At the hybrid DFT (HSE06) level, the (100) face of Ba$_5$Mg intermetallic (C2/m, No. 12) (film thickness 20.5 Å) shows a calculated band gap E$_g$ of 0.00 eV.
According to hybrid DFT (HSE06), the (11-20) surface of SrHOCl (P63mc) (4.1 Å film) has a calculated band gap E$_g$ of 5.71 eV.
At the TM level, the (110) face of FeLuNO (P4/mmm, No. 123) (film thickness 6.9 Å) shows a calculated band gap E$_g$ of 0.00 eV.
At the DFT (r2SCAN) level, Sc4Rh2AuCu (R-3m) shows a calculated band gap E$_g$ of 0.00 eV.
At the hybrid DFT (HSE06) level, Fe$_2$La$_3$N$_3$P$_2$ (I4/mmm, No. 139) shows a calculated band gap E$_g$ of 0.00 eV.
At the HISS level, Ta5W4 (I4/mmm) shows a calculated band gap E$_g$ of 0.00 eV.
At the r2SCAN+D3(BJ)-ATM level, the (10-10) face of MgY$_4$Zn$_2$Al intermetallic (R-3m, No. 166) (film thickness 5.9 Å) shows a calculated band gap E$_g$ of 0.00 eV.
At the DFT (PBEsol) level, a film, in (111) orientation, of CeO$_2$ (cerium oxide) (t ≈ 9 Å, outermost O atoms replaced with Se) shows a calculated band gap E$_g$ of 0.46 eV.
According to hybrid DFT (HSE06), a film, in (10-10) orientation, of CoPd intermetallic (parent-cubic {211} orientation, thickness of about 9 Å, with replacement of the outermost palladium by platinum) has a calculated band gap E$_g$ of 0.00 eV.
At the hybrid DFT (HSE06) level, the (001) face of TaSi (tantalum silicide) (P2$_1$3, No. 198) (film thickness 10.0 Å) shows a calculated band gap E$_g$ of 0.00 eV.
According to r2SCAN+rVV10+SOC, the (100) face of Nb$_3$Ru$_4$Cu intermetallic (I4/mmm, No. 139) (film thickness 8.8 Å) has a calculated band gap E$_g$ of 0.00 eV.
According to hybrid DFT (HSE06), Co$_2$Ni$_4$Al$_9$ intermetallic (R3, No. 146) has a calculated band gap E$_g$ of 0.00 eV.
At the hybrid DFT (HSE06) level, a film, in (010) orientation, of TaPt$_2$Si$_3$ (tantalum platinum silicide) (approximately 9 Å thick, indexed in the ordered unit cell, with Hf on the outermost Ta sites) shows a calculated band gap E$_g$ of 0.00 eV.
According to rMS-RPBEl, the (100) surface of LiMgBN2 (I-4m2) (11.3 Å film) has a calculated band gap E$_g$ of 2.91 eV.
In the lab, bulk VO2 (phase not stated) shows a band gap of 0.61 eV (semiconducting phase, from analysis of transport data, electrical measurements). According to HSEsol, the (110) face of VO$_2$ (vanadium oxide) (Cmcm, No. 63) (film thickness 14.0 Å) has a calculated band gap E$_g$ of 1.41 eV.
At the hybrid DFT (HSE06) level, the (110) surface of MoPt4 (I4/mmm) (5.8 Å film) shows a calculated band gap E$_g$ of 0.00 eV.
Experimentally, bulk Cu3Sn (Cmcm) has a band gap of 0 eV (metallic, no gap). At the hybrid DFT (HSE06) level, the (100) face of Cu$_3$Sn intermetallic (I4/mmm, No. 139) (film thickness 7.7 Å) shows a calculated band gap E$_g$ of 0.00 eV.
According to HISS+SOC, the (11-20) face of KIrS$_2$ (potassium iridium sulfide) (R3m, No. 160) (film thickness 12.9 Å) has a calculated band gap E$_g$ of 1.74 eV.
In experiments on bulk Fe (Im-3m), the band gap is 0 eV (a metal, no gap). At the hybrid DFT (HSE06) level, the (001) surface of A15 Fe (Pm-3n) (11.6 Å film) shows a calculated band gap E$_g$ of 0.00 eV.
According to r2SCAN+D3(BJ)-ATM, a two-dimensional crystal of ZrTi$_2$Se$_6$ (zirconium titanium selenide) (C2/m, No. 12) (1L) (remark: doubtful: the gap is so narrow that the bands may be crossed or inverted) has a calculated band gap E$_g$ of 0.09 eV.
At the hybrid DFT (HSE06) level, the (001) face of Sc$_2$Zr$_3$C$_4$ (scandium zirconium carbide) (C2/m, No. 12) (film thickness 14.1 Å) shows a calculated band gap E$_g$ of 0.00 eV.
At the HISS level, GdPd$_2$Si$_2$ (gadolinium palladium silicide) (Fmmm, No. 69) shows a calculated band gap E$_g$ of 0.00 eV.
At the DFT (r2SCAN) level, the (101) face of V$_3$Cr$_2$Ru intermetallic (P4/mmm, No. 123) (film thickness 8.3 Å) shows a calculated band gap E$_g$ of 0.00 eV.
At the hybrid DFT (HSE06) level, the (100) surface of CuGaAl (P4/nmm) (4.1 Å film) shows a calculated band gap E$_g$ of 0.00 eV.